Computed values

compound	space group	system	functional	result	lab value
Li<sub>2</sub>Cu<sub>5</sub>S<sub>5</sub>	R3m	-	r2SCAN meta-GGA	heat of formation -0.55 eV per atom	-
Fe<sub>9</sub>N<sub>8</sub>	R3m	-	r2SCAN meta-GGA	magnetic moment 0.12 Bohr magnetons per atom	-
cation-ordered orthorhombic ZnTiN<sub>2</sub>	-	-	GGA-PBE	modulus of rigidity 56 GPa; Young's modulus 150 GPa	-
chalcopyrite AgGaS<sub>2</sub>	I-42d	-	r2SCAN+rVV10	computed electronic band gap 1.57 eV	band gap 2.7 eV (77 K, photoluminescence excitation)
NaSnF3	P63mc	-	r2SCAN meta-GGA	heat of formation -2.62 eV per atom	-
NaSr<sub>2</sub>NI<sub>2</sub>	P-3m1	-	r2SCAN meta-GGA	magnetic moment 0.00 Bohr magnetons per atom	-
MnFeCo<sub>3</sub>	I4mm	-	r2SCAN meta-GGA	mean atomic volume 11.6 Å³/atom	-
La<sub>2</sub>CoOs<sub>3</sub>B<sub>4</sub>	C2	-	r2SCAN meta-GGA	ρ<sub>calc</sub> 10.64 g/cm^3; decomposition energy (negative if stable) 4 meV atom⁻¹; cohesive energy of the solid 6.66 eV per atom; D(E<sub>F</sub>) 0.29 per eV per atom	-
Bi<sub>4</sub>Th<sub>3</sub>O<sub>11</sub>I<sub>2</sub>	Cm	-	r2SCAN+rVV10	magnetic moment 0.00 Bohr magnetons per atom	-
TmAgTe2	I-42d	-	r2SCAN+rVV10	heat of formation -0.82 eV per atom	-
TiNiSi	F-43m	temperature: 300	PET-OMAD, anharmonic (SCPH) (on a structure that the potential relaxed and DFT didn't)	minimum static SCPH frequency in the supercell at 300 K with a machine-learning interatomic potential 101 1/cm; static-limit frequency of the lowest-lying mode that doubles the unit cell, from SCPH at 300 K with a machine-learned force field 152 1/cm; static frequency of the lowest-lying zone-centre optic mode, provided it is polar, at 300 K by SCPH with a machine-learning interatomic potential 297 1/cm; SCPH anharmonicity score at 300 K computed with a machine-learned interatomic potential 0.14; MLIP-based SCPH lattice vibrational free energy at 300 K 20.8 meV atom⁻¹; onset temperature of phonon stability (SCPH, ML potential) 0.0 K	-
LiIr<sub>2</sub>O<sub>3</sub>(OH)<sub>3</sub>	Cm	-	r2SCAN+D4	heat of formation -1.08 eV per atom	-
Th<sub>3</sub>MnBi<sub>4</sub>N<sub>2</sub>	P4/nmm	-	r2SCAN meta-GGA	largest atomic magnetic moment 4.22 μB; magnetisation μ<sub>0M</sub> 0.00 T; abs(P(E<sub>F</sub>)) 0.0 %; energy by which FM order is favored over the best competing order -270 meV per magnetic atom	-
ordered NiSe<sub>0.5</sub>S<sub>0.5</sub>	P-6m2	-	r2SCAN linear response, Monte Carlo	Néel temperature from linear-response theory 625 K	-
Heusler LuAu<sub>2</sub>In	-	-	GGA-PBE	magnetic moment 0.00 Bohr magnetons per atom	-
TaPb<sub>7</sub>S<sub>2</sub>	P-6m2	-	r2SCAN+rVV10	heat of formation -0.39 eV per atom	-
MgOsGe2	#136	-	r2SCAN meta-GGA	magnetic moment 0.00 Bohr magnetons per atom	-
CaPt<sub>6</sub>B<sub>3</sub>	P-3m1	-	r2SCAN meta-GGA	ρ<sub>calc</sub> 13.14 g/cm^3; cohesive energy of the solid 5.97 eV per atom; D(E<sub>F</sub>) 0.32 per eV per atom	-
MnO(OH)	P212121	-	r2SCAN+U	computed electronic band gap 0.10 eV	-
PtTh<sub>2</sub>NCl	P-3m1	-	r2SCAN+rVV10	heat of formation -1.66 eV per atom	-
U<sub>2</sub>Si	Pnma	-	r2SCAN meta-GGA	ρ<sub>calc</sub> 13.26 g/cm^3; cohesive energy of the solid 5.51 eV per atom; D(E<sub>F</sub>) 1.429 per eV per atom	-
Si<sub>4</sub>BiAs<sub>5</sub>	P-3m1	-	r2SCAN+rVV10	mean atomic volume 24.6 Å³/atom	-
ZrMoRu<sub>2</sub>	Fm-3m	-	r2SCAN meta-GGA	magnetic moment 0.34 Bohr magnetons per atom	-
K2Li2TiSe4	I-42m	-	HSEsol	mean atomic volume 31.9 Å³/atom	-
Y<sub>2</sub>Co<sub>11</sub>Ni<sub>6</sub>	R-3m	pair: Co Ni	PET-OMATPES, in a cluster expansion on structures that the potential relaxed and DFT didn't	order–disorder T<sub>c</sub> (MLIP cluster expansion) 583 K; complete disordering temperature (MLIP-based cluster expansion) 2866 K; proportion of antisites at 1000 K predicted by a cluster expansion of machine learning interatomic potential energies 42.5 %; chemical ordering energy from a cluster expansion fitted to a machine-learning potential 32 meV atom⁻¹	-
V<sub>3</sub>NiH<sub>8</sub>	Pm-3m	spin-restricted	r2SCAN meta-GGA	mean atomic volume 6.0 Å³/atom	-
La<sub>2</sub>B<sub>7</sub>C	P4bm	spin-restricted	GGA-PBE	ρ<sub>calc</sub> 5.61 g/cm^3; cohesive energy of the solid 6.42 eV per atom; D(E<sub>F</sub>) 0.17 per eV per atom	-
TlFeO2	#46	-	r2SCAN+U	largest atomic magnetic moment 3.69 μB; magnetisation μ<sub>0M</sub> 0.00 T; energy by which FM order is favored over the best competing order -304.1 meV per magnetic atom	-
Ca<sub>2</sub>Mn<sub>3</sub>Sb<sub>2</sub>O<sub>12</sub>	P312	-	r2SCAN meta-GGA	mean atomic volume 12.1 Å³/atom	-
B<sub>3</sub>O<sub>4</sub>Cl	Cmc2<sub>1</sub>	-	r2SCAN meta-GGA	ρ<sub>calc</sub> 1.79 g/cm^3; decomposition energy (negative if stable) 13 meV atom⁻¹; cohesive energy of the solid 6.20 eV per atom	-
ReTcO<sub>5</sub>Cl	P4/nmm	-	r2SCAN+rVV10	magnetic moment 0.00 Bohr magnetons per atom	-
Ag<sub>3</sub>SI	R3	-	HSE06 hybrid DFT	computed electronic band gap 1.52 eV	Ag3SI (β, Pm-3m): optical gap 1.11 eV (298 K, annealed, photoacoustic spectroscopy)